Computed values

Crystal, Space group, Theory, Remark, Top optical phonon [cm⁻¹], observed
ordered Zn0.5Cd0.5Te, "P-4m2, no. 115", PET-MAD-S 1.6 (machine-learned potential), without LO-TO splitting, 172, -
rhombohedral aluminum carbide, "R-3m, no. 166", DFT-PBE, without LO-TO splitting, 845, "highest zone-centre phonon = 864 cm⁻¹ (the highest of six Raman-active modes, at room temperature, by Raman spectroscopy, on a powder)"